According to r2SCAN+rVV10, averaged at 300 K, PbInF7 in P2_1 has a mean hole mass of 22.71 mₑ.
At the PBE level, caesium platinide (Cs2Pt) in P6_3/mmc shows a density of 6.33 g/cm³ and a cohesive energy of 2.31 eV/atom.
According to r2SCAN+rVV10, the SrCaPdO3 (1 0 1) surface in Imm2 has a surface energy of 1.26 J/m2.
According to r2SCAN, PuNiSi3 in P2/m has a density of 7.80 g/cm³, a cohesive energy of 4.97 eV/atom and a states at Fermi level of 0.588 per eV per atom.
According to rev-vdW-DF2, GaTeI in Pmn2_1 has a density of 5.12 g/cm³ and an energy above competing phases of -29 meV/atom. Experimentally, GaTeI (phase not stated) has a density of 4.75 g/cm³.
According to r2SCAN+rVV10, CaHg2F6 in Immm has a volume of 13.8 Å³/atom.
According to r2SCAN+D4, TaON in R-3m has a volume of 11.8 Å³/atom. As measured, TaON (P21/c) has a volume of 10.66 Å³/atom (diffraction).
According to r2SCAN, LaCoCu in P-6m2 has a density of 7.13 g/cm³, an energy above competing phases of 154 meV/atom, a cohesive energy of 4.15 eV/atom and a states at Fermi level of 0.43 per eV per atom.
At the HSE06 level, AuScO2 in R-3m shows a theoretical band gap of 2.95 eV.
At the HSE06 trap levels in a multiphonon trap-assisted tunnelling and Tsu-Esaki device model level, three-coordinated nitrogen with a neighboring niobium atom in a 2 nm HfO2 dielectric with a 1.3 nm SiO2 underlayer shows a log10 of the gate leakage in A/cm² of -2.72.
At the HSE06 level, TlBi in Pm-3m shows a theoretical band gap of 0.00 eV.
According to r2SCAN, RbBiF6 in R-3 has an electronic permittivity by r2SCAN of 2.22.